Calculated properties

Hg4ZnTe5(11-20) surface in R3m, rhombohedral (6.8 Å thick layer) was studied in HSE, where its calculated min. direct gap equals 1.522 eV.

Within HSE06@PBE, a two-dimensional crystal of Hf2SSe3 in Pm, monoclinic (2 monolayers) is found to have a calculated min. direct gap of 1.491 eV. Experimentally, bulk Hf2SSe3 (alloy, P-3m1) has a band gap of 1.35 eV (300 K, optical absorption edge).

Within GGA-PBE, the (11-20) surface of Ga5P2As2Sb in R3m (8.1 Å film) is found to have a calculated min. direct gap of 1.225 eV.

A (100)-cut slab of HfO2 (ca. 9 Å thick, outermost hafnium exchanged for tin) was studied in revTPSS, where its calculated min. direct gap equals 0.909 eV.

WMo2S6 in Cm, monoclinic was studied in GGA-PBE, where its calculated min. direct gap equals 0.970 eV.

The (100) surface of In4GaSb5 in I-4m2 (9.3 Å film) was studied in r²SCAN, where its calculated min. direct gap equals 0.762 eV. When bulk Ga0.2In0.8Sb (alloy, F-43m) is measured, the band gap is 0.23 eV (polycrystal, 300 K, electrical and optical).

MgO(1 1 0) surface (12.0 Å thick layer) was studied in PBE0@PBE, where its calculated min. direct gap equals 4.374 eV. In experiments on bulk MgO (Fm-3m), the band gap is 7.8 eV (direct).

Within HSE, the (0 1 0) face of sinoite (Si2N2O) (8.3 Å thick layer) is found to have a calculated min. direct gap of 4.410 eV.

Within HSE06@PBE, MgSiAs2(0 1 0) surface in Pna2_1, orthorhombic (4.2 Å thick layer) is found to have a calculated min. direct gap of 2.070 eV. When bulk MgSiAs2 (I-42d) is measured, the optical gap is 1.83 eV (at an unstated temperature).

zinc-blende SiGe was studied in HSE06@PBE, where its calculated min. direct gap equals 2.363 eV.

Within HSE06@PBE, BeZnO2(1 1 0) surface in I-42d, tetragonal (4.6 Å thick layer) is found to have a calculated min. direct gap of 4.480 eV.

A two-dimensional crystal of GeC in P6_3/mmc, hexagonal (3 monolayers) was studied in rSCAN, where its calculated min. direct gap equals 1.004 eV.